Formula  Space group  System  Functional  Remark  Result  experiment
SbNbC2  -  free-standing 2D crystal, uniaxial strain of +2.4% in the sheet plane, transverse to the shortest primitive vector  PBEsol  doubtful  ionization potential (IP) 5.8 eV  -
Mo2Ni  Fm-3m  -  WC  -  density of states within about 0.2 eV of the Fermi energy 1.280 states/eV per atom  -
fluorite TiO2  Fm-3m  -  PBEsol  -  calculated E_g (direct) 1.810 eV  TiO2 (anatase, I41/amd): smallest direct gap = 3.98 eV (experiment quoted from earlier work)
Sr2FeTaO6  P4/mmm  -  PBEsol  -  net magnetic moment μ 0.4 Bohr magnetons per atom  -
Na2CeYSe4  C2/m  -  MACE-MPA-0 (machine-learned potential)  -  ΔE_f -1.7 eV atom⁻¹  -
BaTaO3  Pm-3m  biaxial ε_∥ = +2%, (111) plane  rev-vdW-DF2  -  density of states within about 0.2 eV of the Fermi energy 0.242 states/eV per atom; E_strain 10.70 meV/atom; mean in-plane stress (negative in compression) 6.098 GPa  -
Li2SrTa2Se7  I4/mmm  -  PBE  -  density of states within about 0.4 eV of the Fermi energy 0.242 states/eV per atom  -
rock-salt ScS  -  -  PBEsol  -  K_0 112 GPa  -
BaMnSb2  I4/mmm  +1.5% uniaxial strain along [110]  HSE06  -  net magnetic moment μ 0.0 Bohr magnetons per atom  -
AlN  -  free-standing 2D crystal, under an in-plane biaxial strain of -0.8%  rev-vdW-DF2  -  E_strain 3.710 meV/atom; average in-plane stress (tensile positive) -1.756 N/m  -
InGa3O6  Cm  uniaxial strain ∥ [100]: -3%  PBE  -  electron band mass 0.20 m0  -
Cd5STe4  R3m  -  LDA  -  atomic volume 32 Å³ per atom  -
Li2MgPb  Fm-3m  -  PBEsol  -  density of states within about 0.2 eV of the Fermi energy 0.247 states/eV per atom; average v_F 8.533 10⁵ m/s  -
HfZr2TiSi4  Pmm2  -  LDA  -  atomic volume 16 Å³ per atom  -
Na2Pd3Se4  Fddd  -  PET-OMAD-S (machine-learned potential)  without LO-TO splitting  highest phonon wavenumber at q = 0 (without LO–TO splitting) 267 1/cm  -
CoPd  Pm-3m  in the CoFe lattice  r²SCAN+rVV10  -  net magnetic moment μ 1.2 Bohr magnetons per atom  unstrained CoPd (Fm-3m): saturation moment per atom = 1.16 μB (extrapolated to 0 K and infinite field, magnetic induction)
cubic SnTiO3  Pm-3m  in the PbTiO3 lattice  PBEsol  -  orientationally averaged effective hole mass (harmonic average) 0.342 m0  -
CsCoMo2O8  P-1  -  PBE+U  -  maximum local spin moment 3.140 Bohr magnetons  -
TlAgNiF4  I4mm  -  PBEsol  -  crystallographic density D_x 7.350 g/cm^3; average distance from each atom to its closest neighbor 2.125 Å; lattice parameter a 3.979 Å; length of lattice vector c 12.75 Å; average distance from the Ag site to its 9 nearest neighbors 2.697 Å  -
CsRbCd2F6  Fm-3m  [111] axis strained by +2%, remaining dimensions unchanged  RPBE  -  electron band mass 0.43 m0  -
AgLiO  P63/mmc  -  MACE-MPA-0 (machine-learned potential)  -  wavenumber of the lowest-lying optical phonon at the Brillouin zone centre (negative if imaginary) 48.92 1/cm  -
SrHfCu8Ge2  Cmmm  biaxial ε_∥ = -1.6%, (010) plane  PET-OMAD-S (machine-learned potential)  -  E_strain 4.885 meV/atom; mean in-plane stress (negative in compression) -3.496 GPa  -
Lu2CoGa8  P4/mmm  -  BLYP  -  ΔE_f -0.3 eV atom⁻¹  -
ZrN  P63/mmc  uniaxial strain ∥ [0001]: +1%  LDA  -  density of states within about 0.2 eV of the Fermi energy 0.276 states/eV per atom  -